DFT results

Crystal & Symmetry & System & Functional & Remark & V/N [Å3/atom] & measured \\
\hline
Ti₃Te₄ & C2/m & - & DFT-r2SCAN & - & 24.3 & - \\
AgC₄N₃ & Ima2 & - & MACE-MPA-0+D3(BJ) (machine-learned potential) & doubtful: it relaxed to a cell whose proportions differ from the given one's by over 8% & 15.0 & - \\
Cr₂B & I4/mcm & +2% axial strain in the [001] direction & DFT-HSE06 & - & 9.1 & unstrained Cr2B (I4/mcm): volume 9.67 Å³/atom (diffraction) \\
Ta2Sn3Te10 & P-3m1 & - & BEEF-vdW & - & 32.4 & - \\
GaMnPd₂ & Fm-3m & - & r2SCAN-L & - & 14.8 & - \\
Co₇K₄O₁₆ & P2₁ & - & r2SCAN+rVV10 & - & 12.1 & - \\
BaAg2CuF8 & I-4 & at 10 GPa & DFT-PBEsol & - & 12.3 & - \\
GaB₄As₃PSb & P1 & - & DFT-HSE06 & - & 15.5 & - \\
Cu₇Rh₂ & Fmmm & - & DFT-HSE06 & - & 12.4 & - \\
WMo2Ni & R-3m & - & PET-OMat-S (machine-learned potential) & - & 15.0 & - \\
ScYCs₂Se₄ & P-3m1 & ε_biax = +3.6% in the (11-20) plane & BEEF-vdW & - & 33.6 & - \\
GeBi2S2Te2 & Imm2 & - & PET-OMAD-S (machine-learned potential) & - & 28.9 & - \\